| formula | space group | case | functional | result | experimental value |
|---|---|---|---|---|---|
| SnSi3Ge4 | C2 | Sb substituting for Si (site 3 of 3), 1 in 12 | LAK | theoretical widest gap near the Fermi level 0.757 eV; theoretical gap between filled and empty levels 0.000 eV | - |
| In2BrI | Amm2 | (110) facet, 9.8 Å slab | DFT (r2SCAN) | electron affinity 3.34 eV | - |
| KLaSn2O6 | Amm2 | - | HSE06@PBE | theoretical band gap 2.72 eV | - |
| VPtSi | F-43m | (110) facet, 6.1 Å slab | DFT (LDA) | work function 4.63 eV | - |
| Cd5Zn3S4Se4 | Cm | - | DFT (r2SCAN) | lattice constant a 27.18 Å; lattice constant b 4.104 Å; lattice constant c 7.136 Å; β of the conventional cell 95.12 ° | - |
| Zr2BC | R-3m | - | PET-OMat-S (machine-learned potential) | bulk modulus 181 GPa | - |
| Sn3SiGe4 | P-43m | - | GFN1-xTB (tight binding) | shear modulus (Hill average) 24.20 GPa; Young's modulus (Hill average) 64.96 GPa; energy of mixing from SiGe and SnGe in the F-43m structure -22.81 meV/atom; Poisson's ratio (Hill average) 0.342; Vickers hardness (empirical estimate) 3.654 GPa; longitudinal speed of sound in a polycrystal 4.384 km/s | - |
| InAlGa2P4 | Cm | - | DFT-PBE | lattice constant a 14.74 Å; lattice constant b 3.957 Å; lattice constant c 6.871 Å; density 3.793 g/cm³; mean distance to the nearest neighbour 2.404 Å; β of the conventional cell 117.7 ° | - |
| Sr2ZrTiO6 | I4/m | - | DFT-PBE | lattice constant a 5.682 Å; lattice constant c 8.156 Å | - |
| AuCuSn2 | P-3m1 | - | DFT-PBE | elastic constant C13 51.94 GPa; elastic constant C33 141.3 GPa; elastic constant C44 35.08 GPa | - |
| proustite Ag3AsS3 | - | neutral point defect v_As, 28-atom host supercell | DFT-PBEsol | theoretical widest gap near the Fermi level 0.916 eV; theoretical gap between filled and empty levels 0.000 eV | undoped Ag3AsS3 (R3c): optical gap 2.01 eV (with the transitions taken as indirect, at an unstated temperature, from a Tauc plot) |
| V3IrO8 | P2/m | - | DFT (LDA) | mean distance from V to its 6 nearest neighbours 1.896 Å | - |
| WMoN2 | P3m1 | (11-20) surface, 4.4 Å film | DFT-PBEsol | density of states within about 0.2 eV of the Fermi level 0.478 states/eV per atom | - |
| ZrSi2 | Cmcm | - | DFT-PBE | energy of formation -0.67 eV/atom | formation enthalpy -158.99 kJ/mol |
| BiSbTe3 | - | neutral point defect Sb_Te (next to 3 Bi and 3 Sb) in a sheet, 20-atom host supercell | DFT-PBEsol | work function 4.98 eV | - |
| CdZnTe2 | Cm | - | Stillinger-Weber (force field) | shear modulus (Hill average) 20.22 GPa; Young's modulus (Hill average) 53.17 GPa; Poisson's ratio (Hill average) 0.315; longitudinal speed of sound in a polycrystal 3.594 km/s; transverse speed of sound in a polycrystal 1.869 km/s; elastic Debye temperature 198.1 K | - |